Computed values

GFN1-xTB (tight binding) gives Al12P9Sb2As (Cm, #8) a volume of 21.9 Å³/atom.
DFT (PBEsol) gives chalcopyrite LiInTe2 (I-42d) a volume of 32.4 Å³/atom.
PET-OMAD-S+D3(BJ) (machine-learned potential) gives ZrAsBr (P3m1) a volume of 23.7 Å³/atom.
DFT (PBE) predicts that LiInO (P4/mmm, #123) has a volume of 13.9 Å³/atom.
MACE-MPA-0 (machine-learned potential) predicts that TiSi3O8 (P3m1) has a volume of 19.0 Å³/atom.
DFT-LDA gives L11 NiCu a volume of 10.5 Å³/atom.
When InSb (F-43m) is measured, the volume is 33.98 Å³/atom (diffraction). PET-OMAD-S (machine-learned potential) gives wurtzite indium antimonide (P6_3mc, #186) a volume of 34.6 Å³/atom.
As measured, Al2O3 (C2/m) has a volume of 9.37 Å³/atom (diffraction). DFT (PBEsol) gives θ-Al2O3 (C2/m) a volume of 9.4 Å³/atom.
DFT (PBEsol) gives Pd2BaPAs (Cm, #8) a volume of 20.8 Å³/atom.
SevenNet-l3i5 (machine-learned potential) gives Zn7HgSe4S4 (Pm, #6) a volume of 22.8 Å³/atom.
PET-OMAD-S (machine-learned potential) predicts that Sc2OSeTe (R3m, #160) has a volume of 19.0 Å³/atom.
Measurements on CrKCs2F6 (Fm-3m) find a volume of 18.25 Å³/atom (diffraction). MACE-MPA-0 (machine-learned potential) gives elpasolite CrKCs2F6 a volume of 19.9 Å³/atom.
DFT (PBEsol) predicts that Mn2CuAl (Pmmm) has a volume of 12.4 Å³/atom.
SevenNet-l3i5 (machine-learned potential) gives MnAu2 (I4/mmm) a volume of 17.0 Å³/atom.
DFT (PBE) gives Zn2HgCd2Te5 (Cm, #8) a volume of 33.5 Å³/atom.
r2SCAN+SOC gives B2NSb (P3m1, #156) a volume of 12.1 Å³/atom.
optB88-vdW gives β-diniobium carbide a volume of 14.2 Å³/atom.
DFT (PBEsol) gives Al3NiPtTi (Amm2, #38) a volume of 13.9 Å³/atom.
vdW-DF2 predicts that PbSn3S4 (Pm-3m, #221) has a volume of 29.0 Å³/atom.
As measured, RuP2 (Pnnm) has a volume of 14.42 Å³/atom (diffraction). DFT (PBEsol) predicts that marcasite-type ruthenium diphosphide (Pnnm, #58) has a volume of 14.3 Å³/atom.
PET-MAD-S 1.6 (machine-learned potential) gives Bi2Pb2Sr2AsCl3 (Cm, #8) a volume of 31.9 Å³/atom.
CHGNet 0.3.0 (machine-learned potential) predicts that NiCu5O8 (R-3m, #166) has a volume of 10.2 Å³/atom.
DFT (PBEsol) gives SnAlSrH (P3m1, #156) a volume of 21.5 Å³/atom.
r2SCAN meta-GGA predicts that wurtzite Si0.5Ge0.5 (P6_3mc, #186) has a volume of 21.3 Å³/atom.